Computed values

Q: What does r²SCAN give for WAl2 (space group P6422) (at 2 GPa)?
A: The D(E) averaged from about 0.2 eV below to about 0.2 eV above E_F is 0.691 states/eV per atom.

Q: What does rSCAN give for ordered K0.6Na0.4Br (space group I4/mmm) (on the lattice of K3In2Br5)?
A: The computed lowest direct bandgap is 4.474 eV.

Task: estimate the PBEsol+D3(BJ) result for F4Xe (space group I4/m) (at 2 GPa).
Answer: cell volume per atom 14.2 Å3/atom

Q: What does MGGAC give for Al3CNP2Si (space group Pm)?
A: The computed lowest direct bandgap is 1.477 eV.

Q: What does PBEsol give for AgAl2CuPd4 (space group R-3m)?
A: The D(E) averaged from about 0.2 eV below to about 0.2 eV above E_F is 0.404 states/eV per atom.

Q: What does PBEsol give for ordered Sn0.5Ge0.5O2 (space group Cmmm)?
A: The harmonic average of the effective mass of holes over crystal directions is 1.340 m0.

Task: estimate the PBEsol result for Fe3Pd3Pt2 (space group P-4m2) (+3% biaxial strain in the (001) plane).
Answer: D(E) averaged from about 0.2 eV below to about 0.2 eV above E_F 0.943 states/eV per atom, spin polarisation in the vicinity of the Fermi level -43.58 %, largest single-site spin moment (m_max) 3.016 Bohr magnetons, E_strained − E_unstrained 16.50 meV/atom and average in-plane stress (tensile positive) 5.783 GPa

Q: What does MS0 give for C2N2SSc8Se3 (space group C2/m) (-4.5% biaxial strain in the (001) plane)?
A: The D(E) averaged from about 0.4 eV below to about 0.4 eV above E_F is 0.242 states/eV per atom.

Q: What does r²SCAN give for Ni3Ti5 (space group Im-3m)?
A: The computed energy band gap is 0.00 eV.

Task: estimate the M08-SO result for Cs2H6Si (space group Fm-3m) (+2% uniaxial strain along [001]).
Answer: computed energy band gap 5.02 eV

Task: estimate the HSE06+D3 result for Al2In2STe3 (space group P3m1).
Answer: cell volume per atom 31.6 Å3/atom

Task: estimate the HSE06 result for CMoNNb (space group P3m1).
Answer: computed energy band gap 0.00 eV

Task: estimate the SCAN result for P2Rh2Y (space group P4/nmm) (remark: doubtful: it includes the strain energy of another functional's geometry).
Answer: ΔE_f -1.22 eV per atom

Task: estimate the SCAN result for Ba2CoLaO6 (space group Fm-3m).
Answer: magnetic moment per atom 0.20 Bohr magnetons per atom

Task: estimate the BEEF-vdW result for TiW2TaC4 (space group P2/m).
Answer: cell volume per atom 10.6 Å3/atom

Task: estimate the rMS-RPBEl result for Hf2Mn (space group I4/mmm).
Answer: D(E) averaged from about 0.2 eV below to about 0.2 eV above E_F 1.147 states/eV per atom and average electron speed at the Fermi level 2.886 10⁵ m/s

Q: What does HLE17 give for alpha-Bi2Te3 (+2.4% uniaxial strain along [0001])?
A: The effective mass of electrons is 0.15 m0.
When unstrained Bi2Te3 (tetradymite, R-3m) is measured, the electron mass is 0.58 m_e (density-of-states).

Q: What does SCAN give for SSn3 (space group Pmm2) (remark: doubtful: the k-mesh, or the interpolation on it, may be too coarse)?
A: The D(E) averaged from about 0.2 eV below to about 0.2 eV above E_F is 0.355 states/eV per atom and the average electron speed at the Fermi level is 8.043 10⁵ m/s.

Task: estimate the HSE06 result for AsLuOV (space group Pmma).
Answer: largest single-site spin moment (m_max) 2.181 Bohr magnetons

Q: What does PET-OMat-S (machine-learned potential) give for Ge2Pt2Zn (space group P-3m1) (remark: without LO-TO splitting)?
A: The highest Γ-point phonon frequency is 201 cm^-1.

Task: estimate the LAK result for Al5Pd3Ru3Sn (space group Cmm2) (remark: doubtful: it includes the strain energy of another functional's geometry).
Answer: ΔE_f -0.70 eV per atom

Task: estimate the r²SCAN result for Ga6GePd8Sn (space group R3) (+0.5% biaxial strain in the (0001) plane).
Answer: a-axis lattice constant 7.047 Å, unit-cell parameter c 17.21 Å, crystal density 9.834 g/cc, mean NN distance 2.567 Å, shortest Pd–neighbor distance in the first coordination shell 2.545 Å and maximum first-shell bond length around palladium 3.144 Å

Task: estimate the r²SCAN result for CFeGaMo (space group P-3m1).
Answer: C13 169.5 GPa, C33 298.1 GPa, C44 108.8 GPa, largest single-site spin moment (m_max) 1.495 Bohr magnetons, Hill-averaged Poisson ratio 0.321 and longitudinal sound speed in the polycrystalline material 6.035 km s⁻¹

Q: What does HSE06+D3 give for C4H5ClN2O4 (space group P21/c) (at 1.5 GPa)?
A: The cell volume per atom is 9.5 Å3/atom.
Experimentally, C4H5ClN2O4 (P21/c) at ambient pressure has a volume of 10.63 Å³/atom (294 K, diffraction).

Q: What does PBEsol give for AgTi2 (space group Cmmm)?
A: The magnetic moment per atom is 0.23 Bohr magnetons per atom.

Task: estimate the r²SCAN result for β-MoSi2.
Answer: lowest photon energy hν with α ≥ 10 μm⁻¹ 1.330 eV, R(589 nm) 55.08 %, RI at 589 nm 5.486, RI at 193 nm 2.530 and extinction coefficient κ (λ = 193 nm) 3.679
In the lab, MoSi2 (C11b, I4/mmm) shows a refractive index of 2.52 (single crystal, at 281.8 nm, in the basal plane, ellipsometry).

Task: estimate the PBEsol result for Cr2GaN (space group R3m).
Answer: D(E) averaged from about 0.2 eV below to about 0.2 eV above E_F 0.950 states/eV per atom, average electron speed at the Fermi level 2.342 10⁵ m/s, spin polarisation in the vicinity of the Fermi level 9.36 %, largest single-site spin moment (m_max) 0.302 Bohr magnetons and total-energy difference E − E_P63/mmc 27.14 meV/atom
In experiments on Cr2GaN (P63/mmc), the ordered moment is 1.56 μB (for Cr, 6 K, neutron powder diffraction).

Task: estimate the PBEsol result for CdSSeSr (space group R3m).
Answer: bulk modulus B 60 GPa

Task: estimate the MACE-MPA-0 (machine-learned potential) result for NiPd2Sn4 (space group C2/m).
Answer: polycrystalline shear modulus in the Voigt-Reuss-Hill approximation 22.58 GPa, E_Hill 61.31 GPa, Hill-averaged Poisson ratio 0.358, longitudinal sound speed in the polycrystalline material 3.462 km s⁻¹, isotropic aggregate V_S 1.629 km s⁻¹ and elastic-constant Debye temperature T_D 198.5 K

Task: estimate the AM05 result for MnMoNi2 (space group I4/mmm).
Answer: D(E) averaged from about 0.2 eV below to about 0.2 eV above E_F 0.845 states/eV per atom, average electron speed at the Fermi level 3.024 10⁵ m/s, spin polarisation in the vicinity of the Fermi level -18.70 % and largest single-site spin moment (m_max) 1.895 Bohr magnetons

Q: What does HSE06 give for Br5ClCs2Hf (space group I4mm)?
A: The computed lowest direct bandgap is 4.506 eV.

Q: What does PET-OMat-S (machine-learned potential) give for Cs2PbS4Zn2 (space group C2/m)?
A: The cell volume per atom is 28.7 Å3/atom.